CsSrAs (space group P4/nmm) | DFT (r2SCAN) | volume 41.5 Å³ per atom
Mn5Ni8Cu3Ga4 (space group I4mm, no. 107) | DFT-PBE | largest atomic moment 3.42 μB | magnetisation 0.96 T | size of the spin polarisation at Fermi level 1 % | lead of parallel spins over the best other order 8 meV per magnetic atom
iron(III) fluoride (FeF3) (space group Pm-3m, no. 221) | r2SCAN+U | density 3.27 g/cm³ | energy above competing phases 9 meV/atom [experimental value: FeF3 (D0_12, R-3c): density 3.52 g/cm³]
MnCo4SiB2 (space group I4/mcm, no. 140) | DFT (r2SCAN) | net moment 0.00 μB per atom
Zn2Co3Se5 (space group I-4m2) | DFT (r2SCAN) | volume 21.8 Å³ per atom
Ba2AlF7 (space group P4_2/m, no. 84) | DD-RSH-CAM with spin-orbit coupling | calculated excess of the least direct gap over the band gap by DD-RSH-CAM 0.00 eV
tetragonal yttrium fluorosulfide | DFT (r2SCAN) | calculated band gap 1.79 eV
Heusler Co2TiGe | DFT (r2SCAN) | largest atomic moment 1.20 μB | magnetisation 0.48 T | size of the spin polarisation at Fermi level 100 % | lead of parallel spins over the best other order 140 meV per magnetic atom [experimental value: saturation moment per atom 0.485 μB (L2_1 Heusler, 5 K, SQUID magnetometry)]
BaLuMgO2(BO3) (space group P4bm, no. 100) | DFT (r2SCAN) | net moment 0.00 μB per atom
CaMnSi (space group P4/nmm) | DFT (r2SCAN) | density 3.29 g/cm³ | energy above competing phases -84 meV/atom | cohesive energy 3.85 eV/atom
LiF (space group R-3m) | DFT (r2SCAN) | reduction limit against Li 0.00 V | capacity for Li of the first step of oxidation 1033 mAh/g | capacity for Li of the first step of reduction 0 mAh/g
Co2MnSe3 (space group I-4m2, no. 119) | DFT (r2SCAN) | density 5.07 g/cm³ | energy above competing phases 17 meV/atom | cohesive energy 3.88 eV/atom